Simulation summary

Li2Sn2S3 in No. 12 / HSE06 / calculated bandgap 1.58 eV
Ta5Ga2C3 in R-3m / PBEsol / average surface energy γ_avg of the Wulff particle 2.47 J m⁻² / fractional area of the dominant set of symmetry-equivalent faces on the Wulff polyhedron 45.8 % / Wulff shape flatness 1 / elongation of the Wulff polyhedron 1.16 / sphericity Ψ of the equilibrium particle shape 0.92 / energy of formation of a 5 nm nanocrystal -0.351 eV per atom
strontium gallium tantalate in No. 127 / HSE06 / calculated minimum direct band gap 3.18 eV / calculated band gap with SOC 3.17 eV / density 7.05 g/cm3 / E_hull (compound itself excluded from the hull) 26 meV atom⁻¹
Li3SrMnN3 in R-3 / r2SCAN / K0 87 GPa
Lu7Bi8ScO32 in I222 / B3LYP / density 9.28 g/cm3 / E_hull (compound itself excluded from the hull) 71 meV atom⁻¹
Ca5Sb2Te2 in No. 64 / r2SCAN+rVV10 / total magnetic moment per atom 0.00 μB per atom
(0001)-oriented Cs3Bi2I6Cl3 surface in No. 164 / r2SCAN+rVV10 (remark: the crystal distorts in a learned potential) / semi-local DFT electron affinity (EA) 3.85 eV / semilocal ionisation potential IP = E_vac − EV 6.11 eV
Hf15CdGe16 in No. 8 / r2SCAN / formation energy -0.58 eV per atom
NiGa7(BF4)8 in No. 1 / HSE06 / calculated bandgap 2.71 eV
Ca23PdZr4O32 in No. 65 / r2SCAN0 (remark: the magnetic order is undecided) / total magnetic moment per atom 0.03 μB per atom
GaAl3As4 in No. 215 / r2SCAN for the defects, against the other code's G0W0 band edges / p-type pinning energy E_pin(p) − E_VBM(G₀W₀) 0.13 eV / n-type pinning energy below the G0W0 conduction band minimum -0.66 eV
(001)-oriented calcium monoaluminate surface in No. 11 / r2SCAN / specific surface energy 1.29 J m⁻²
Zr3O in No. 155 / r2SCAN+rVV10 / volume 17.8 Å³ per atom; vs expt.: Zr3O (R-3c): volume = 17.83 Å³/atom (diffraction)
Sc5Ru3 in No. 193 / PBEsol / density 6.00 g/cm3 / E_hull (compound itself excluded from the hull) 72 meV atom⁻¹ / Fermi-level density of states 0.72 per eV per atom
ethenetetracarbonitrile in No. 14 / HSE06 / calculated bandgap 3.00 eV
LaNbSi in No. 129 / r2SCAN / density 6.15 g/cm3 / E_hull (compound itself excluded from the hull) 25 meV atom⁻¹ / Fermi-level density of states 0.49 per eV per atom
Cd2Ge2AsP3 in No. 5 / r2SCAN, without spin-orbit coupling, at 300 K / DOS effective mass of electrons mde 0.08 m₀ / hole DOS mass 0.33 m₀
Mg7Ga in No. 59 / r2SCAN / density 2.33 g/cm3 / E_hull (compound itself excluded from the hull) 27 meV atom⁻¹ / cohesive energy per atom 1.89 eV per atom / Fermi-level density of states 0.34 per eV per atom
AgHg24Zn7Se32 in No. 121 / r2SCAN+rVV10 / G 13 GPa / Young's modulus E 37 GPa
UHfNb2C4 in No. 160, neutral missing C atom / r2SCAN / change in net magnetic moment per vacancy 0.14 μB
PtGeSb in Pbca / r2SCAN / K0 124 GPa
Mn5Co6Ga in No. 65 / r2SCAN / calculated bandgap 0.00 eV
Zr3NiB3 in Cmcm, (010) surface, no spin / r2SCAN / specific surface energy 2.15 J m⁻²
LaPd2Cu in No. 139 / r2SCAN / formation energy -0.48 eV per atom
(11-20)-oriented TaReSi surface in No. 189 / r2SCAN+rVV10 / specific surface energy 2.74 J m⁻²
GdAgTe2 in No. 113 / r2SCAN+rVV10 / K0 45 GPa
KGdMo2O8 in P-1 / r2SCAN+U / density 4.96 g/cm3 / E_hull (compound itself excluded from the hull) -36 meV atom⁻¹
(10-12)-oriented Nb2CP MAX phase surface / r2SCAN / specific surface energy 2.17 J m⁻²
Ca4RhSn in No. 15 / r2SCAN+rVV10 / density 3.59 g/cm3 / E_hull (compound itself excluded from the hull) 41 meV atom⁻¹ / cohesive energy per atom 3.53 eV per atom / Fermi-level density of states 0.56 per eV per atom
(311)-oriented cobalt digermanide surface in No. 64, without spin polarization / r2SCAN / work function φ 4.69 eV
β-V2N in P-31m / PBEsol / volume 10.2 Å³ per atom
KNa2GdBr6 in No. 146 / r2SCAN+rVV10 (remark: the magnetic order is undecided) / maximum magnetic moment on an individual atom 6.97 μB / saturation magnetisation μ_0M_s 0.25 T / energetic preference for ferromagnetism over the lowest-lying alternative ordering 0.0 meV per magnetic atom